Computed values

MACE-MPA-0 (machine-learned potential) gives Ge_Si⁰ (site 2 of 2) in ordered Ge0.5Si2.5N4 (I-4) (28-atom cell, from the pure elements) an E_f of 2.52 eV. PW91 predicts that rock-salt InTe(0 0 1) (9.4 Å film) has a work function φ of 4.47 eV. SevenNet-l3i5 (machine-learned potential) predicts that AlGa2PAs2(1 0 0) (Imm2) (8.0 Å film) has a surface energy γ of 0.67 J m⁻². DFT-PBEsol predicts that HfMoSi (Pnma) has a cell length a of 6.903 Å, a unit cell dimension b of 3.456 Å, a c of 8.134 Å, a density of 10.36 g/cm³, an average nearest-neighbor distance of 2.566 Å and a separation of the closest pair of atoms of 2.493 Å. DFT-r2SCAN predicts that the (001) surface of LiGaO2 (I41/amd) (8.5 Å film) has an ionization energy of 5.83 eV. DFT-PBEsol predicts that Ga4AlP4As (R3m) has an electron band mass of 0.37 m0. DFT-PBEsol gives Si_Ge⁰ (site 3 of 6) in ordered Ge0.75Si0.25 (P3m1) (32-atom cell, Si-rich) an E_f of 0.04 eV. PBE+D3(BJ) predicts that an isolated sheet of ordered In0.5Ga0.5Se (R3m) (3 layers) has an average nearest-neighbor distance of 2.574 Å, a z_max − z_min of the atomic positions of 21.37 Å and a mean layer spacing of 8.125 Å. PET-OMat-S (machine-learned potential) gives CuAl2-type Ta2Ni(1 0 1) (5.8 Å film) a surface energy γ of 2.66 J m⁻². DFT-PBEsol predicts that ordered AlP0.5As0.5 (R3m) has a cell volume per atom of 21.7 Å³/atom. DFT-PBEsol gives the (001) surface of AuTeI (P21/c) (7.1 Å film) an EA of 4.63 eV. DFT-r2SCAN gives the (010) surface of Ti3CrCN3 (Cm) (7.5 Å film) (remark: doubtful) a work function φ of 3.68 eV. DFT-PBEsol predicts that Pb_Al in wurtzite AlN (under +1% of biaxial strain in the (0001) plane, 6.25% Pb) has a cell length a of 3.138 Å, a c of 5.085 Å, a mean dopant–neighbour distance over the 4 closest atoms of 2.252 Å and a relative change in volume per atom of 2.533 %. DFT-PBEsol predicts that HfZr2S6(10-10) (P-3m1) (8.1 Å film) has an ionization energy of 6.30 eV. vdW-DF-C09 predicts that the (11-20) surface of MoSi3C4 (P3m1) (6.2 Å film) (remark: doubtful: it includes the strain energy of another functional's geometry) has a surface energy γ of 2.78 J m⁻². DFT-PBE predicts that La_Sm in rock-salt SmO (25% La) (remark: doubtful) has a D(E) averaged from about 0.4 eV below to about 0.4 eV above EF of 1.865 states/eV per atom and a spin polarisation near the Fermi level of 87.69 %. PET-OMat-S (machine-learned potential) predicts that CSi4 (C2/m) has an E_form of 0.36 eV per atom. DFT-PBE predicts that a film with its surfaces parallel to the (0001) planes of AgMg3 (about 12 Å thick, with Zn for the outermost Ag) has a calculated energy gap of 0.00 eV. DFT-r2SCAN predicts that PdSe2(0 1 0) (Pa-3) (12.5 Å film) has a work function φ of 5.05 eV. In experiments on PdSe2 (puckered pentagonal layered, Pbca), the work function is 4.88 eV (film, 20 layers, Kelvin probe force microscopy). DFT-PBEsol predicts that S_C in cubic antiperovskite MgCNi3 (1 in 8) has a substitution energy of -0.63 eV. DFT-PBEsol predicts that the (100) surface of LaNi2Ge2 (I4/mmm) (6.2 Å film) has a work function φ of 3.87 eV. WC gives the (100) surface of MgFeF4 (Cmmm) (10.0 Å film) (remark: doubtful: it includes the strain energy of another functional's geometry) a surface energy γ of 0.78 J m⁻². PET-OMat-S (machine-learned potential) gives TiMoSi4 (F222) a cell volume per atom of 13.8 Å³/atom. DFT-PBE gives MoCoSi(0 0 1) (Pnma) (10.4 Å film) a D(E) averaged from about 0.2 eV below to about 0.2 eV above EF of 0.931 states/eV per atom. HSEsol predicts that rock-salt PbS(0 0 1) (12.0 Å film) has an ionization energy of 4.91 eV. When PbS (Fm-3m) is measured, the ionisation energy is 5 eV (photoemission threshold). DFT-PBE predicts that an isolated sheet of In2GaSe3 (remark: doubtful: it includes the strain energy of another functional's geometry) has an E_form of -0.53 eV per atom. DFT-PBE gives Li2ZnGe (F-43m) (remark: doubtful: it includes the strain energy of another functional's geometry) an E_form of -0.33 eV per atom. DFT-PBE gives In2GaAl2P5(11-20) (R3m) (6.0 Å film) (remark: doubtful: it includes the strain energy of another functional's geometry) a surface energy γ of 0.74 J m⁻². PET-OMAD-S (machine-learned potential) predicts that Nb_Mo⁰ (site 1 of 2) in NbWMo2S8 (P1) (24-atom cell, from the pure elements) (remark: doubtful: it includes the strain energy of another functional's geometry) has an E_f of -0.23 eV. DFT-PBE gives PtNiSi (I-4m2) an E_form of -0.60 eV per atom. PET-OMat-S (machine-learned potential) predicts that CaAg3 (Pm-3m) has a speed of sound (shear waves, polycrystal) of 1.097 km s⁻¹ and a θD from the mean sound velocity of 133.7 K. PET-OMat-S (machine-learned potential) predicts that Fe3CoB4 (Pm) has an E_form of -0.36 eV per atom.